| compound | space group | system | functional | average volume per atom [A^3/atom] | measured |
|---|---|---|---|---|---|
| ScSi₃N₅ | Pnma | - | r2SCAN | 11 | - |
| FeB-type HfB | - | - | r2SCAN | 13 | - |
| Cs₄Zn₃CrO₈ | P-4 | - | r2SCAN | 19 | - |
| VMoC | R-3m | - | r2SCAN | 12 | - |
| KFeB3As | I4/mmm | - | r2SCAN | 14 | - |
| rhombohedral BiFeO₃ | R3c | - | r²SCAN+U | 13 | volume 12.36 Å³/atom (296 K, diffraction) |
| Mn3CoSb5 | P63/mmc | - | r²SCAN+rVV10 | 21 | - |
| Ra₅Pb₂Te₄ | R-3m | - | optB86b-vdW | 44 | - |
| SrZnSb₃ | C2/m | - | r²SCAN+rVV10 | 29 | - |
| YV4S8 | P63/mmc | - | r2SCAN | 19 | - |
| NiAg₃ | P4/nmm | - | r2SCAN | 16 | - |
| GaZr₂MoN₅ | Pm | - | r2SCAN | 12 | - |
| MoSbO₅ | P2₁/c | no spin | r²SCAN+rVV10 | 11 | - |
| Zr₂SnO₆ | P2₁/c | - | r²SCAN+rVV10 | 12 | - |
| CuTa₂Se₅ | Cmcm | no spin | r²SCAN+rVV10 | 23 | - |
| Ir₂SnB | Pmmn | - | r2SCAN | 15 | - |
| MnFeGe2 | Cm | - | r2SCAN | 15 | - |
| Bi₂ZrSnS₆ | P2₁/m | - | r²SCAN+rVV10 | 25 | - |
| GaSiSb | Pm | - | r²SCAN+rVV10 | 26 | - |
| Co₇Ge₂ | Im-3m | - | r2SCAN | 11 | - |
| WOs₃ | P-6m2 | - | r2SCAN | 14 | - |
| NaCoTaO₄ | P2₁/c | - | r²SCAN+U | 11 | - |
| PdF₄ | C2 | - | r²SCAN+rVV10 | 12 | PdF4 (Fdd2): volume 12.57 Å³/atom (diffraction) |
| Be₄NiO₅ | Pmn2₁ | - | r²SCAN+U | 7 | - |
| Zn₂Al₂O₅ | Pmc2₁ | - | r2SCAN | 10 | - |
| CuMgCoO₃ | P2₁/m | - | r²SCAN+U | 10 | - |
| Sc7N | P63/mmc | - | r2SCAN | 22 | - |
| CaC₂As₂ | P-1 | - | r2SCAN | 18 | - |
| NdRh₂Ge₂ | I4/mmm | - | r2SCAN | 18 | volume 17.87 Å³/atom (diffraction) |
| Fe2AlGe | Fm-3m | - | r2SCAN | 12 | - |
| Sr₃Nb₂O₈ | R-3m | - | r²SCANh | 16 | - |
| CuNi₄Se₅ | Pmma | - | r²SCAN+rVV10 | 17 | - |